{"formula": "Pb5Mg2S4Se3", "sg": "R3m, no. 160", "xc": "HISS", "electron effective mass [electron masses]": 0.29}
{"formula": "ordered Ga0.5Al0.5N", "sg": "P-4m2, no. 115", "case": "under 7.5 GPa pressure", "xc": "r²SCAN", "change in volume [%]": -3.377}
{"formula": "AuNiS2", "sg": "R-3m", "xc": "r²SCAN", "bulk modulus [GPa]": 102}
{"formula": "Mg-Nb-Ir compound Mg3NbIr4", "sg": "P4/mmm, no. 123", "xc": "PBEsol", "phonon-limited resistivity at 300 K [μΩ cm]": 5.1}
{"formula": "MgLaCuP2 (magnesium lanthanum copper phosphide)", "sg": "P3m1, no. 156", "xc": "PET-MAD-S 1.6+D3(BJ) (machine-learned potential)", "formation energy [eV per atom]": -1.06}
{"formula": "ZrCs2Cl4Br2", "sg": "C2/m, no. 12", "xc": "r²SCAN", "static dielectric constant": 7.4}
{"formula": "Sr2SiF8", "sg": "C2/m, no. 12", "case": "+3% strain along the [001] axis, no transverse cell relaxation", "xc": "r²SCAN", "remark": "without LO-TO splitting", "highest zone-center phonon [cm⁻¹]": 794}
{"formula": "Co-Pt-Ni compound CoPtNi", "sg": "Imm2, no. 44", "xc": "PBEsol", "density of states within about 0.2 eV of the Fermi level [states/eV per atom]": 0.939, "mean Fermi velocity [10⁵ m/s]": 3.263, "spin polarisation near the Fermi level [%]": -59.24, "shear modulus (Hill average) [GPa]": 111.9, "Young's modulus (Hill average) [GPa]": 291.6, "largest spin moment on one atom [μB]": 1.849}
{"formula": "wolframite-type ScTaO4", "sg": "P2/c", "case": "+1.5% biaxial strain in the (010) plane", "xc": "PBEsol", "energy relative to the unstrained cell [meV/atom]": 5.152, "mean in-plane stress, positive in tension [GPa]": 4.740}
{"formula": "NaAgPtF6 (sodium silver platinum fluoride)", "sg": "P312, no. 149", "xc": "PET-MAD-S 1.6+D3(BJ) (machine-learned potential)", "remark": "without LO-TO splitting", "highest zone-center phonon [cm⁻¹]": 569}
{"formula": "Al2Cd4AsPN8", "sg": "Pm, no. 6", "xc": "PBEsol", "remark": "doubtful", "hole mass (harmonic mean over directions) [m_e]": 1.344}
{"formula": "Ti4BO", "sg": "P2/m, no. 10", "xc": "MACE-MPA-0 (machine-learned potential)", "remark": "without LO-TO splitting", "highest zone-center phonon [cm⁻¹]": 489}
{"formula": "Ca3Zn5S7Se", "sg": "P3m1", "xc": "PET-MAD-S 1.6 (machine-learned potential)", "volume [Å³ per atom]": 23.8}
{"formula": "Ni-Cu-Zn-Al compound NiCuZnAl", "sg": "F-43m, no. 216", "case": "at the lattice parameters of PdCuZnAl", "xc": "r²SCAN", "theoretical band gap [eV]": 0.00}
{"formula": "AgAlS2 (silver aluminum sulfide)", "sg": "R-3m, no. 166", "xc": "PBEsol", "theoretical band gap [eV]": 1.59, "measured": "AgAlS2 (I-42d): band gap = 3.19 eV (the energy of the direct band-edge exciton, at 300 K, by thermoreflectance spectroscopy, on a single crystal)"}
{"formula": "ordered Ta0.5Nb0.5Pd", "sg": "P4mm, no. 99", "case": "at the lattice parameters of TaVPd2", "xc": "r²SCAN", "mean distance to the nearest neighbour [Å]": 2.638, "mean distance from the Nb site to its 14 nearest neighbours [Å]": 2.906}
{"formula": "ordered Hg0.75Zn0.25S0.75Se0.25", "sg": "P3m1, no. 156", "xc": "PBEsol", "lowest optical phonon at the zone centre (negative if imaginary) [cm⁻¹]": 17.61}
{"formula": "Ba4O3", "sg": "P-43m", "xc": "BEEF-vdW", "remark": "without LO-TO splitting", "highest zone-center phonon [cm⁻¹]": 309}
{"formula": "Ti2ZrGeO8", "sg": "I-4, no. 82", "xc": "HSE06", "remark": "doubtful: two programs disagree under PBEsol", "lattice constant c [Å]": 10.22}
{"formula": "MgHf2C", "sg": "P63/mmc", "case": "on the lattice of MgTi2C", "xc": "HSE06", "density of states within about 0.2 eV of the Fermi level [states/eV per atom]": 0.517}
{"formula": "K2SnH6 (potassium tin hydride)", "sg": "P-3m1, no. 164", "xc": "r2SCAN+D3(BJ)", "remark": "without LO-TO splitting", "highest zone-center phonon [cm⁻¹]": 1622}
{"formula": "CsCuAlF6", "sg": "C2", "xc": "r²SCAN", "largest spin moment on one atom [μB]": 0.793}
{"formula": "Mn2NiGe", "sg": "P4/mmm", "xc": "r²SCAN", "volume [Å³ per atom]": 13.3}
{"formula": "Rb-Au-Bi compound Rb2AuBi", "sg": "Cmcm, no. 63", "xc": "LDA", "theoretical smallest direct gap [eV]": 0.670}